Computed values

| Compound | Symmetry | System | Theory | Theoretical band gap [eV] | experiment |
|---|---|---|---|---|---|
| ordered Cd0.2Zn0.8Se0.8Te0.2 | #119 | - | mBEEF | 1.52 | - |
| Al5Co (10-10) surface | #164 | film 9.7 angstroms in thickness | LDA | 0.00 | - |
| Zn2CuRh3 | - | (010)-oriented film, ~13 Å thick ({110} of the parent cubic lattice), outermost Cu replaced by Au | HSEsol | 0.00 | - |
| AlAg3 (001) surface | #15 | film 9.4 angstroms in thickness | HSE06 | 0.00 | - |
| Sn3Au2 (0001) surface | #194 | film 19.7 angstroms in thickness | r2SCAN+rVV10 | 0.00 | - |
| Co11Pb3Si2 | P4/mmm | - | PBEsol | 0.00 | - |
| YLa5Sb6 | #12 | - | HISS | 0.00 | - |
| TiZr2N2 | #12 | - | r2SCAN+rVV10 | 0.00 | - |
| CaMgAuIn | C2/m | (110) surface, 4.1 Å film | LDA | 0.00 | - |
| YMn2GeSi | - | (100) film, about 8 Å thick, with Fe for the outermost Mn | HSE06 | 0.00 | - |
| 12R-Ru3ZrBa4O12 | - | - | BEEF-vdW | 0.00 | - |
| ZnNi2Ta | #123 | - | HSE06 | 0.00 | - |
| Sr2Pd2Ga | C2/c | (100) surface, 9.8 Å film | r²SCAN | 0.00 | - |
| Pt2HfMgSb2 (110) surface | #122 | film 6.7 angstroms in thickness | r²SCAN | 0.00 | - |
| Zn2MgP2 | #164 | - | HISS | 1.49 | - |
| Ti2CoS4 (001) surface | #12 | film 10.2 angstroms in thickness | r2SCAN+rVV10 | 0.00 | - |
| SnIn3Au4Cd4 | #215 | - | r²SCAN | 0.00 | - |
| SnGe2 | I41/amd | - | mBEEF | 0.00 | - |
| HgZn3Cd2S5Te | #1 | - | r²SCAN | 1.47 | - |
| CsGeTaS5 (100) surface | #2 | film 13.2 angstroms in thickness | LDA | 1.31 | bulk CsGeTaS5 (triclinic): band gap = 1.99 eV |
| Al6Ni2Co3Rh (001) surface | #12 | film 12.2 angstroms in thickness | HSE06 | 0.00 | - |
| CuNaRbSb | #11 | - | r2SCANh | 0.95 | - |
| FeCoNi | - | (001) film, about 11 Å thick (on the ordered crystal's own axes), with Al for the outermost Fe | HISS | 0.00 | - |
| InAu | #194 | - | r2SCAN+SOC | 0.00 | InAu (phase not stated): band gap = 0 eV (a metal, no gap) |
| BiSbSe2Te | P21/m | sheet, 1 layer | HISS+SOC | 1.01 | bulk BiSbSe2Te (tetradymite solid solution, R-3m): band gap = 0.3 eV (77 K, scanning tunneling spectroscopy) |
| KCNSe | Pbcm | (010) surface, 6.7 Å film | PBEsol | 3.78 | - |
| NbScSi (100) surface | #129 | film 3.8 angstroms in thickness | r2SCAN+rVV10 | 0.00 | - |
| InAuZr (11-20) surface | #194 | film 9.6 angstroms in thickness | OFR2 | 0.00 | - |
| In3Al3Se2Te4 | Cm | - | HSE06+D3 | 1.92 | - |
| CoWGe (10-10) surface | #189 | film 15.6 angstroms in thickness | PBEsol | 0.00 | - |
| PdRuAs | #216 | - | LDA | 0.00 | - |
| CuAg | Pmma | - | PBEsol+D3 | 0.00 | - |